Calculated properties

## rhombohedral Pb2STe(11-20) surface [R-3m], t_film = 8.9 Å
LDA results
remark: doubtful: it includes the strain energy of another functional's geometry
surface energy: 0.5 J m⁻²

## monoclinic TiZrO4(0 0 1) surface [P21], t_film = 10.3 Å
r2SCAN results
calculated lowest direct bandgap: 3.064 eV
experiment: bulk TiZrO4 (alloy, Pbcn): band gap = 3.65 eV (diffuse reflectance at room temperature)

## Zr3Te4S2, 2D form
PBEsol results
work function φ: 5.0 eV

## Pb3CdSn2TeSe5 [Cmmm]
PBEsol results
atomic volume: 28 Å³ per atom

## monoclinic Si5C4Ge [Cm], Bi incorporated on the Si sublattice (site 2 of 5), 1 in every 15 substituted
rev-vdW-DF2 results
remark: doubtful: it includes the strain energy of another functional's geometry
ΔE_sub: 5.1 eV

## MgAu2TiGe2 [R3m], (11-20) surface, 4.3 Å film
PBEsol results
ionization potential: 4.6 eV

## Al6S7 [P21/m]
HSE06 results
calculated bandgap: 0.5 eV

## cubic Co2FeSi(1 1 0) surface [Fm-3m], t_film = 5.9 Å
PBEsol results
surface energy: 2.3 J m⁻²

## TeSe [C2], neutral O interstitial, 36-atom cell, Se-rich
PBE results
formation enthalpy: -0.5 eV

## MnP-type PtGe [Pnma], (001) surface, 6.1 Å film
optB88-vdW results
work function φ: 4.8 eV

## rhombohedral ZrHfCN [R3m], Pb incorporated on the Zr sublattice, 25% Pb-doped
PBE results
electronic density of states near the Fermi level (within about 0.4 eV): 0.275 states/eV per atom

## trigonal MnNb2(0001) surface [P-3m1], t_film = 5.7 Å
PBEsol results
remark: doubtful
electronic density of states near the Fermi level (within about 0.2 eV): 1.065 states/eV per atom

## Sc2BC2, (110) film, about 9 Å thick, with Be for the outermost Sc
PBEsol results
electronic density of states near the Fermi level (within about 0.2 eV): 0.437 states/eV per atom

## 2H-PbI2 [P-3m1]
PBE+D3(BJ) results
enthalpy of formation: -0.9 eV atom⁻¹
experiment: formation enthalpy = -41.6 kcal/mol (298 K)

## In4AlGa3Se4Te4, sheet
PW91 results
remark: doubtful: it includes the strain energy of another functional's geometry
mixing enthalpy ΔH_mix with respect to InGaSeTe and InAlSeTe in the same 2D structure: -2.817 meV per atom

## hexagonal CdHgS2(10-10) surface [P63mc], t_film = 7.2 Å
HSE06@PBE results
calculated lowest direct bandgap: 1.682 eV

## wurtzite ZnO(10-10) surface, t_film = 11.4 Å
HSE06@PBE results
ionization potential: 7.4 eV
experiment: ionisation energy = 7.82 eV ((10-10) face)

## tetragonal TiZrHf2O8 [P-42m]
LDA results
calculated bandgap: 3.3 eV

## monoclinic Mo2W2SeTe7 [Pm]
r2SCAN results
calculated bandgap: 0.8 eV

## CdMg3STe3 [Pmm2]
PBE results
modulus of rigidity (Hill average): 14.18 GPa
Hill Young's modulus EH: 37.82 GPa
Voigt-Reuss-Hill Poisson ratio ν_VRH: 0.334
longitudinal sound speed in the polycrystalline material: 3.796 km/s
speed of sound (shear waves, polycrystal): 1.895 km/s
Debye temperature from elastic constants: 200.3 K

## orthorhombic Ga3As2Sb(0 1 0) surface [Imm2], t_film = 18.5 Å
revTPSS results
calculated lowest direct bandgap: 0.644 eV

## PdAu2 [I4/mmm], (001) surface, 18.1 Å film
WC results
remark: doubtful: it includes the strain energy of another functional's geometry
surface energy: 1.5 J m⁻²

## orthorhombic PbBaS2O8 [Pmc21], neutral Pb-on-S antisite (site 1 of 2), supercell of 24 atoms
PBE0@PBE results
remark: doubtful: the cell, or its vacuum, may be too small for this result
calculated max. energy gap near EF: 3.263 eV
calculated gap between the highest occupied and lowest unoccupied levels: 3.263 eV

## monoclinic TiZrSrBaO6 [Pm]
rigid-ion Morse (force field) results
remark: doubtful: the cell and its end members may not have kept one structure
excess enthalpy over a mechanical mixture of Amm2 BaSrTi2O6 and Amm2 BaSrZr2O6: 1.017 meV per atom